ZrMo2C2 (#71) was studied in DFT (r2SCAN), where its atomic volume equals 13.4 A^3/atom. CuInSnTeSe3 (#1) (+2.4% [010] uniaxial strain) was studied in TPSSh, where its computed minimum direct energy gap equals 1.028 eV. Ca2Au2Ga3Al (#8) (4 GPa) was studied in optB86b-vdW, where its mean density of states in a window of roughly ±0.2 eV centred on EF equals 0.299 states/eV per atom. C18H10Cl2N2O4 (#14) (4 GPa) was studied in rVV10, where its atomic volume equals 8.8 A^3/atom. In experiments on C18H10Cl2N2O4 (P21/c) at ambient pressure, the volume is 10.73 Å³/atom (305 K, diffraction). ZrCuSi (#194) was studied in DFT (r2SCAN), where its bulk modulus B equals 139 GPa. Within PBEsol+DMFT, Nb6Fe7 (#166) (8 GPa) is found to have a maximum dynamically screened moment of a d shell in the paramagnetic state of 0.601 μB, a largest instantaneous d-electron local moment of 1.875 μB and a mass enhancement m*/m of 1.600. gray elemental selenium was studied in vdW-DF2 (remark: without LO-TO splitting), where its top zone-centre optical mode equals 189 cm^-1. In the lab, it shows a highest zone-centre phonon of 237 cm⁻¹ (trigonal, A1 Raman). Y2Ni3ZnGe4 (P-4m2) (at 8 GPa) was studied in N12, where its mean density of states in a window of roughly ±0.2 eV centred on EF equals 0.347 states/eV per atom. Cd2HgZn2Se5 (#160) (keeping the Mg2HgZn2Se5 lattice) was studied in DFT (PBEsol), where its computed energy gap equals 0.18 eV. Ti6RhPd (Pm-3) was studied in DFT (LDA), where its mean density of states in a window of roughly ±0.2 eV centred on EF equals 1.383 states/eV per atom. Within MACE-MPA-0+D3(BJ) (machine-learned potential), Mg2CdSn3O6 (#8) is found to have a ΔHf of -1.78 eV/atom. CdCN2 (cadmium carbodiimide) (#166) ((0001) plane strained biaxially by -1.6%) was studied in vdW-DF-cx (remark: doubtful), where its harmonic average of the effective mass of holes over crystal directions equals 0.825 m₀. Within HSE06+D3, ZrTeFI (#160) (R3m atomic arrangement with 40% mixed pairs) is found to have a computed energy gap of 1.41 eV. Within DFT (PBEsol), Fe7Co2 (#164) (+1.5% biaxial (0001) strain at constant perpendicular cell length) is found to have a mean nearest-neighbor separation of 2.414 angstrom, a shortest center-to-vertex distance in the Co coordination polyhedron of 2.409 angstrom and a maximum distance from Co to its first-shell neighbors of 2.459 angstrom. Within DFT (PBEsol), Ni3Sn4 (#12) (-1.2% [100] uniaxial strain) is found to have an energy difference ΔE with respect to the unstrained lattice of 1.262 meV atom⁻¹ and a tension-positive uniaxial stress of -1.894 GPa. Within PET-OMat-S (machine-learned potential), Y4Zn3Ga (#166) (+1.2% [1-100] uniaxial strain) is found to have an atomic volume of 23.0 A^3/atom. SrRhCuGe2 (#119) was studied in MACE-MPA-0 (machine-learned potential), where its atomic volume equals 19.3 A^3/atom. Mn6BGe2 (#189) was studied in TM, where its net magnetic moment μ equals 1.89 Bohr magnetons per atom. Within SevenNet-0 (machine-learned potential), Lu2CuN3 (#71) (remark: without LO-TO splitting) is found to have a top zone-centre optical mode of 715 cm^-1. Within rev-vdW-DF2, SnSc2Te4 (#160) is found to have a computed energy gap of 0.00 eV. Within DFT (PBEsol), Ir2PbB2 (I4/mmm) is found to have an atomic volume of 13.7 A^3/atom. Within DFT (r2SCAN), Ca4TiN4 (#2) (-1% [001] uniaxial strain) is found to have a harmonic average of the effective mass of holes over crystal directions of 1.562 m₀, an energy difference ΔE with respect to the unstrained lattice of 0.442 meV atom⁻¹ and a tension-positive uniaxial stress of -0.811 GPa. Within DFT (PBEsol), CdHg4Se5 (#82) ((001) plane strained biaxially by -1.5%) is found to have an energy difference ΔE with respect to the unstrained lattice of 1.631 meV atom⁻¹ and a mean in-plane stress (negative in compression) of -0.599 GPa. Within hybrid DFT (HSE06), Ti2RuNiP2 (#122) is found to have a computed minimum direct energy gap of 1.191 eV.